Computed values

With HISS, we obtain for Rh5Ti (space group Cmmm) (-2% uniaxial strain along [001]) a D(E) averaged from about 0.2 eV below to about 0.2 eV above EF of 0.573 states/eV per atom, a strain energy of 5.247 meV/atom and a longitudinal stress in uniaxial tension (+) or compression (−) of -6.022 GPa. With DFT (LDA), we obtain for AsCdGaS (space group R3m) (+2% biaxial strain in the (0001) plane) a calculated bandgap of 0.4 eV. Calculations on PdNi2Ga (space group P4/mmm) (+1.6% biaxial strain in the (110) plane) with hybrid DFT (HSE06) (remark: doubtful: it relaxed to a cell whose proportions differ from the given one's by over 8%) yield a magnetic moment of 0.4 μB per atom. With TASK, we obtain for C3Ga2Hf5 (space group R-3m) a calculated bandgap of 0.0 eV. With MS-B86bl, we obtain for FeSb2 (space group I4/mcm) a cell volume per atom of 20 Å³/atom. In the lab, FeSb2 (Pnnm) shows a volume of 20.32 Å³/atom (diffraction). Calculations on ordered Cs1.5Rb0.5AuP (space group Pm) with PET-MAD-S 1.6 (machine-learned potential) yield a cell volume per atom of 34 Å³/atom. With hybrid DFT (HSE06), we obtain for GaGeO3 (space group P-31m) (-3.6% uniaxial strain along [11-20]) a calculated Eg (direct) of 4.243 eV. With DFT (r2SCAN), we obtain for InO3Y (space group Pnma) an E_form of -2.8 eV atom⁻¹.